Computed values

Crystal  Symmetry  System  Theory  Remark  Result  lab value
Ge3N4  P31c  -  HSE06@PBE  -  calculated band-gap energy 3.68 eV  -
Zn2La  Fd-3m  -  DFT-PBE  doubtful  near-Fermi-level density of states (DOS, window half-width ≈ 0.2 eV) 0.485 states/eV per atom  -
Pt-Mg compound Pt2Mg3  P63/mmc  -  DFT (r2SCAN)  -  calculated band-gap energy 0.00 eV  -
VTaO4 (vanadium tantalum oxide)  I-4m2  magnetic ordering: ferromagnetic  DFT (LDA)  -  near-Fermi-level density of states (DOS, window half-width ≈ 0.4 eV) 0.487 states/eV per atom; spin polarization P close to the Fermi level 89.54 %; highest spin moment of any atom 1.601 Bohr magnetons  -
CaHCl  P63/mmc  -  DFT (LDA)  -  mean electronic dielectric constant ε∞ 3.897  -
4H-Ge  -  -4.5% (0001) biaxial strain, out-of-plane dimension fixed  DFT-PBEsol  without LO-TO splitting  top zone-centre optical mode 314 cm⁻¹  unstrained Ge (Fd-3m): highest zone-centre phonon 301 cm⁻¹ (Raman spectroscopy)
MnSe (manganese selenide)  Cmc21  -  DFT-PBEsol  -  longest Se–X distance (X = first-shell neighbor) 2.472 Å  -
GaIn7TeSe7  P3m1  [11-20], [0001] shear strain component = +5.4%  PET-MAD-S 1.6+D3(BJ) (machine-learned potential)  -  strain energy 2.187 meV atom⁻¹; τ_shear 0.426 GPa  -
Mg3HgO4  P2/m  -  DFT-PBE  -  Debye temperature from elastic wave velocities 448.3 K  -
Mg2ZrTiS6 (magnesium zirconium titanium sulfide)  R3  -2% uniaxial deformation along [11-20]  DFT-PBE  -  lowest ω_opt(Γ) (< 0 if imaginary) 89.76 cm⁻¹  -
TaNb3O8 (tantalum niobium oxide)  Pmmm  biaxially strained by +1% in the (001) plane  DFT (r2SCAN)  -  volume 12.0 A^3/atom  -
RuNiAl2  P4/mmm  -0.8% uniaxial strain along [001]  RPBE  -  near-Fermi-level density of states (DOS, window half-width ≈ 0.2 eV) 0.356 states/eV per atom; mean carrier speed at the Fermi energy 5.230 10⁵ m/s; strain energy 0.633 meV atom⁻¹; longitudinal stress in uniaxial tension (+) or compression (−) -2.000 GPa  -
Mn-Co-In-Al compound Mn2Co4InAl  R-3m  -  DFT-PBE  -  volume 12.5 A^3/atom  -
hcp Cu  -  -  EAM (force field)  without LO-TO splitting  top zone-centre optical mode 260 cm⁻¹  -
YSe (yttrium selenide)  Fm-3m  in the unit cell of YS  DFT (LDA)  -  bulk elastic modulus 159 GPa  YSe (Fm-3m): bulk modulus 82 GPa (powder, high-pressure energy-dispersive XRD)
SrGaGeH  P3m1  +2% biaxial strain in the (10-10) plane  DFT-PBE  without LO-TO splitting  top zone-centre optical mode 1064 cm⁻¹  -
cubic SrF2  Fm-3m  -  DFT-PBEsol  -  volumetric mass density 4.381 g/cc; mean nearest-neighbour distance 2.491 Å; a 5.753 Å; ⟨d⟩ from the Sr site to its 8 NNs 2.491 Å  density 4.24 g/cm³ (theoretical full density), a = 5.802 Å (fluorite, powder, raw material, X-ray diffraction)
rutile SnO2  P42/mnm  +1% biaxial strain in the (001) plane  PET-MAD-S 1.6 (machine-learned potential)  -  lowest ω_opt(Γ) (< 0 if imaginary) 112.1 cm⁻¹  -
WMo3N4  P63mc  at 2.5 GPa  DFT (r2SCAN)  -  a 5.712 Å; length of lattice vector c 5.658 Å; volumetric mass density 10.96 g/cc; mean nearest-neighbour distance 2.138 Å; shortest bond length from Mo to its first coordination sphere 2.164 Å; longest Mo–X distance (X = first-shell neighbor) 2.209 Å  -
Ti3IrSi4 (titanium iridium silicide)  Pm  biaxially strained by +1% in the (001) plane  DFT (r2SCAN)  -  volume 14.5 A^3/atom  -
HfZrO4 (hafnium zirconium oxide)  P21/m  in the unit cell of HfTiO4  DFT-PBEsol  -  lowest ω_opt(Γ) (< 0 if imaginary) 47.55 cm⁻¹; mean electronic dielectric constant ε∞ 3.340; zero-frequency electronic refractive index (directional average) 1.828  -
hexagonal delafossite ScCuO2  -  -  DFT (r2SCAN)  -  volume 12.7 A^3/atom  volume 12.77 Å³/atom (100 K, diffraction)
SnSi2Ge3  Imm2  -  GFN1-xTB (tight binding)  without LO-TO splitting  top zone-centre optical mode 352 cm⁻¹  -
cubic VSrO3  Pm-3m  magnetic ordering: ferromagnetic  DFT-PBEsol  doubtful  net magnetic moment μ 0.04 μ_B/atom  -
Ga4PAs3  R3m  biaxially strained by +0.5% in the (0001) plane  PBE0  -  calculated direct gap Eg,dir 1.807 eV  Ga4PAs3 (alloy, F-43m): band gap 1.72 eV (film, photoluminescence)
Ga4N (gallium nitride)  Pm-3m  -  DFT-PBE  without LO-TO splitting  top zone-centre optical mode 215 cm⁻¹  -
Mg3Cd2Zn3O8 (magnesium cadmium zinc oxide)  P3m1  -  DFT-PBE  -  calculated band-gap energy 0.68 eV  -
rhombohedral LaAlO3  R-3c  +3% biaxial strain in the (11-20) plane  DFT-PBEsol  -  volume 11.2 A^3/atom  unstrained LaAlO3 (R-3c): volume 11.05 Å³/atom (diffraction)
Ag3InGa2C3  P-62m  -  PET-MAD-S 1.6 (machine-learned potential)  -  lowest ω_opt(Γ) (< 0 if imaginary) 44.83 cm⁻¹  -
Pb2SnNb3O9 (lead tin niobium oxide)  P4/mmm  -  DFT-PBEsol  -  near-Fermi-level density of states (DOS, window half-width ≈ 0.4 eV) 0.350 states/eV per atom  -
SnCSi  P3m1  -  DFT-PBEsol  -  volumetric mass density 4.873 g/cc; mean nearest-neighbour distance 2.071 Å; a 3.667 Å; length of lattice vector c 18.58 Å; ⟨d⟩ from the C site to its 4 NNs 2.133 Å  -
hexagonal NiMg2  P6222  biaxially strained by -1% in the (11-20) plane  DFT-PBEsol  -  near-Fermi-level density of states (DOS, window half-width ≈ 0.4 eV) 0.481 states/eV per atom; strain energy 1.546 meV atom⁻¹; direction-averaged in-plane stress σip (positive for tension) -1.490 GPa  -